[LAK] strontium titanium oxide SrTiO3 (R3m) (remark: doubtful): volume = 12 Å³ per atom; vs experiment: SrTiO3 (Pm-3m): volume 11.85 Å³/atom (diffraction)
[PBEsol] ordered Ta0.2Nb0.8C (P-6m2): density = 8.971 g/cm³, mean distance to the nearest neighbour = 2.256 Å, lattice constant a = 3.027 Å, lattice constant c = 14.29 Å, mean distance from the C site to its 6 nearest neighbours = 2.257 Å
[r2SCAN+rVV10] L12 MnPt3 (Pm-3m) (remark: without LO-TO splitting): highest zone-center phonon = 212 cm⁻¹
[PW91] Li4PH (I41/a): hole mass (harmonic mean over directions) = 1.297 m_e
[PBEsol] Ge4NF4Cl, sheet: lattice constant a = 4.868 Å, lattice constant b = 8.118 Å, mean distance to the nearest neighbour = 1.969 Å, height between the outermost atoms = 3.658 Å
[PBEsol] L12 AuCu3, under 16 GPa: volume = 12 Å³ per atom; vs experiment: AuCu3 (Pm-3m) at ambient pressure: volume 13.08 Å³/atom (diffraction)
[PET-OMAD-S+D3(BJ) (machine-learned potential)] BaAlBO3F2 (P-62c), +1.5% strain along [0001], no Poisson relaxation: energy relative to the unstrained cell = 0.761 meV/atom, uniaxial stress, positive in tension = 1.374 GPa
[PBE] tungsten rhenium sulfide WReS4 (P-6m2): magnetic moment = 0.1 μB per atom
[PBE] cubic Y2O3 (Ia-3), -0.5% biaxial strain in the (001) plane: energy relative to the unstrained cell = 0.538 meV/atom, mean in-plane stress, positive in tension = -1.076 GPa
[MACE-MPA-0 (machine-learned potential)] Fe2CoCu (Cmmm): formation energy = 0.1 eV per atom
[PBE] ordered LiTa0.5Nb0.5O3 (P4/m), under 5 GPa: calculated band gap = 2.1 eV
[LDA] gallium phosphide GaP (R-3m), (0001) biaxial strain, ε = -1.5%: calculated smallest direct gap = 1.276 eV; vs experiment: unstrained GaP (F-43m): smallest direct gap 2.78 eV (E0 end point of the alloy series)